Calculated properties

Crystal & Symmetry & System & Functional & Remark & Result & experimental value \\
\hline
Cs$_{2}$Ga$_{2}$BrCl$_{5}$ & P1, no. 1 & +2% biaxial (001) strain at constant perpendicular cell length & HSE12s & - & calculated lowest direct band-gap energy E$_{dir}$ 4.845 eV & - \\
NbRuPd & P63/mmc & - & DFT (r2SCAN) & - & formation enthalpy -0.20 eV atom⁻¹ & - \\
CsKNaSb & P-3m1 & - & DFT (r2SCAN) & - & minimum optical phonon frequency ω$_{min}$ at the Γ point (imaginary modes negative) 35.80 1/cm & - \\
SrSnHgO2Cl2 & Cm & - & DFT (PBEsol) & - & S-wave velocity of the polycrystalline material 1.613 km s⁻¹; θ$_{D}$^el 195.6 K & - \\
Ni$_{2}$AuIn & P4/mmm, no. 123 & lattice parameters set to Pd$_{2}$AuIn values & DFT-LDA & - & calculated band gap E$_{g}$ 0.00 eV & - \\
LiIrS$_{2}$ & P$\bar{3}$m1, no. 164 & - & r2SCAN+D3(BJ)-ATM & - & calculated lowest direct band-gap energy E$_{dir}$ 1.589 eV & - \\
Ga$_{5}$PBi$_{3}$Sb & Imm2, no. 44 & - & optPBE-vdW & - & formation enthalpy -0.05 eV atom⁻¹ & - \\
zirconium silicon telluride & P4/nmm, no. 129 & - & vdW-DF-C09 & - & calculated band gap E$_{g}$ 0.00 eV & - \\
AlBP$_{2}$ & R3m, no. 160 & - & DFT (PBEsol) & - & volume per atom 15.8 Å^3/atom & - \\
Al$_{3}$B$_{2}$P$_{3}$Sb$_{2}$ & R3m, no. 160 & - & rMS-RPBEl & doubtful: it includes the strain energy of another functional's geometry & formation enthalpy -0.05 eV atom⁻¹ & - \\
lithium nitride & Pm$\bar{3}$m, no. 221 & +1.5% [001] uniaxial strain & PET-MAD-S 1.6+D3(BJ) (machine-learned potential) & - & volume per atom 14.3 Å^3/atom & unstrained Li3N (P6/mmm): volume 11.36 Å³/atom (diffraction) \\
ZrGa2Al & I-4m2 & - & hybrid DFT (HSE06) & - & B$_{0}$ 110 GPa & - \\
K$_{6}$OTe$_{2}$ & P$\bar{3}$m1, no. 164 & - & DFT (r2SCAN) & doubtful: two programs disagree under PBEsol & minimum optical phonon frequency ω$_{min}$ at the Γ point (imaginary modes negative) 38.08 1/cm & - \\
BaCoAsO6 & P312 & - & DFT (r2SCAN) & - & volume per atom 13.4 Å^3/atom & - \\
TaNb$_{3}$Mo$_{4}$ & Pmmm, no. 47 & +1.6% [010] uniaxial strain & HISS & - & calculated band gap E$_{g}$ 0.00 eV & - \\
Mg2Si2PSb2As & C2 & - & DFT (r2SCAN) & doubtful & ⟨ε$_{∞}$⟩ 9.852; static refractive index n(0) averaged over directions 3.139 & - \\